DFT results

| Compound | Space group | Case | Method | Theoretical Eg (direct) [eV] | experimental value |
|---|---|---|---|---|---|
| WZ GaAs | - | - | DFT-r2SCAN | 0.943 | GaAs (zincblende, F-43m): band gap = 1.42 eV (300 K, spectroscopic ellipsometry) |
| Mn4Na4PAs3 | Pmm2, #25 | ferromagnetic (100) sheets with alternating magnetization | DFT (LDA) | 0.385 | - |
| ordered Ge1.5Si1.5N4 | R3, #146 | - | DFT (LDA) | 2.986 | - |
| PbGeSi4N8 | Pm, #6 | - | HSE06@PBE | 2.864 | - |
| Al2InAs2Sb | Cm, #8 | cell parameters taken from GaAl2As2Sb | DFT-PBEsol | 0.928 | - |
| Zn2CdMgS4 | Amm2, #38 | - | DFT-PBE | 2.227 | - |
| GaIn7TeSe7 | P3m1, #156 | strained +5.4% in shear between [11-20] and [0001] | PBE+D3 | 0.155 | - |
| ZnGa2Se4 | I-4 | on the lattice of CdGa2Se4 | DFT-PBE | 1.131 | unstrained ZnGa2Se4 (defect chalcopyrite, I-4): band gap = 2.2 eV (298 K, approximate) |
| Mg2TiGeO6 | R3 | +1.5% biaxial strain in the (0001) plane | WC | 3.245 | - |
| WS2 | P6_3/mmc, #194 | under uniaxial strain of +3% in the [11-20] direction, other dimensions fixed | DFT-r2SCAN | 1.754 | unstrained WS2 (P63/mmc): smallest direct gap = 2.0 eV (300 K, A exciton transition energy, exciton binding not added) |
| GaSc5Y2N8 | P4/mmm, #123 | (001) in-plane biaxial strain of +2% | DFT-HSE06 | 1.119 | - |
| α-AlCaF5 | C2/c, #15 | strained +1.5% in shear between [001] and [010] | PBE0@PBE | 10.17 | - |